Calculated properties

We ran optB88-vdW on cubic InSnCu4 [#216] and found that its mean atomic volume is 16 Å^3/atom.
When orthorhombic Mo3B4 [#71] (on the lattice of Ta3B4) is calculated with LAK, the density of states within about 0.2 eV of the Fermi energy is 0.464 states/eV per atom.
When α-tungsten(VI) oxide [#130] (+2% biaxial strain in the (001) plane, other dimensions held) is calculated with HISS, the ω_max(Γ) of the simulation cell is 1113 cm^-1, the E_strain is 13.26 meV/atom and the mean in-plane stress σ_∥ (positive = tensile) is 9.294 GPa.
When rhombohedral ordered Cd0.8Mg0.2S [#160] is calculated with PBEsol, the Debye temperature from elastic wave velocities is 233.8 K.
When rhombohedral ordered In0.25Al0.75P0.25Sb0.75 [#160] (-2% uniaxial strain along [11-20]) is calculated with r2SCAN, the mean atomic volume is 28 Å^3/atom.
We ran PET-MAD-S 1.6 (machine-learned potential) on trigonal ordered CdBeS0.5Te1.5 [#156] and found that its minimum optical phonon frequency ω_min at the Γ point (imaginary modes negative) is 21.62 cm^-1.
As measured, MoTe2 (P21/m) has a formation enthalpy of -84 kJ/mol (powder, 298.15 K, quoted from O'Hare and Hope). When 1T-MoTe2 [P-3m1] is calculated with MACE-MPA-0 (machine-learned potential) (remark: doubtful: it includes the strain energy of another functional's geometry), the formation energy per atom is -0.1 eV/atom.
In the lab, unstrained InSe (gamma (layered), R3m) shows a highest zone-centre phonon of 227 cm⁻¹ (Raman). We ran PBEsol on rock-salt indium monoselenide [#225] (+3% uniaxial strain along [001], other dimensions held) (remark: without LO-TO splitting) and found that its top zone-centre optical mode is 103 cm^-1.